First-principles data

Ca2Hg [Pnma] was studied in r2SCAN, where its density equals 4.98 g/cm³, its energy above competing phases equals -14 meV/atom, its cohesive energy equals 1.99 eV/atom and its states at Fermi level equals 0.80 per eV per atom.

gamma-ZrH was studied in r2SCAN, where its phonon-limited resistivity at 300 K equals 25 μΩ cm.

Within r2SCAN, NbSb2S2 [P-6m2] is found to have a share of sunlight that a flat surface absorbs of 36 %, a plasmonic quality −ε1/ε2 at 633 nm of 0.10, a reflectance at 633 nm of 54 % and a transmittance of daylight through a film 10 nm thick of 35 %.

KPb2 [Imma] was studied in PBEsol, where its energy of formation equals -0.1 eV/atom.

Within the learned potential PET-MAD, at its own relaxed structure and not DFT's, Rh6PbBiAs3 [P-6m2] is found to have a volume, as a learned potential alone relaxes it of 16.72 Å³ per atom, a formation energy, as a learned potential alone relaxes it of -0.327 eV per atom and an energy above rivals, as a learned potential alone relaxes it of 106 meV per atom.

Within r2SCAN, Li2NiRu3Si2 [P-4m2] is found to have a volume of 12 Å³/atom.

Within r2SCAN, from the Fermi surface, SrPdP [P-6m2] is found to have a mean plasma frequency of 4.85 eV.

Experimentally, LaNbO4 (C2/c) has an optical gap of 4.35 eV (from a fit that allows for excitons, at an unstated temperature, by diffuse reflectance, on a powder). Within HSE06, LaNbO4 [I41/amd] is found to have a theoretical band gap of 5.7 eV.

Within PBE, Zr3SnH [Pm-3m] is found to have a volume of 18 Å³/atom.

Within r2SCAN, Pt2Be2Si [P3m1] is found to have a net moment of 0.0 μB/atom.

Measurements on SeO2 (P42/mbc) find a formation enthalpy of -230 kJ/mol (298 K). Within optB86b-vdW, beta-SeO2 is found to have an energy of formation of -0.8 eV/atom.

KSbSe2 [C2/c] was studied in DD-r2SCANH with spin-orbit coupling, where its theoretical band gap equals 2.1 eV.

AlPaMoO7 [R3m] was studied in r2SCAN, where its density equals 3.46 g/cm³ and its cohesive energy equals 6.47 eV/atom.

NbOI3 [C2] was studied in an independent-particle absorption spectrum (r2SCAN, shifted to HSE06's gap) (remark: by direct transitions alone, 0.38 eV above the indirect gap), where its photon energy at which absorption reaches 1 per μm equals 1.79 eV.

Within PBEsol, harmonic, SrCdBiH [P3m1] (element: Sr) is found to have a root-mean-square displacement of Sr along one axis at 298 K by PBEsol of 0.148 Å.

SrZnVO4(OH) [P212121] was studied in r2SCAN+rVV10, where its volume equals 12 Å³/atom.

Within r2SCAN, ThB2P2O10 [Cc] (remark: without LO-TO splitting) is found to have a top optical phonon of 1527 cm-1.

Ti3PdN [I4/mcm] was studied in r2SCAN+rVV10, where its density equals 6.46 g/cm³, its energy above competing phases equals -21 meV/atom, its cohesive energy equals 5.95 eV/atom and its states at Fermi level equals 0.51 per eV per atom.

CeCdN2 [R-3m] was studied in r2SCAN, where its energy of formation equals -0.8 eV/atom.

GaGeP [Pmn21] was studied in r2SCAN (remark: or more), where its hole mass in the heaviest direction equals 50 mₑ.

K3AuSe2 [R-3c] was studied in r2SCAN+rVV10 (remark: without LO-TO splitting), where its top optical phonon equals 240 cm-1.

Li2PtH2 [I4/mmm] was studied in r2SCAN, where its resistivity at 300 K of a square wire 8 nm wide in r2SCAN equals 9.9 μΩ cm.

Within r2SCAN+rVV10, ScCr2Ga [Fm-3m] is found to have an energy of formation of -0.3 eV/atom.

Within r2SCAN, KNa(IO3)2 [P21] is found to have a net moment of 0.0 μB/atom.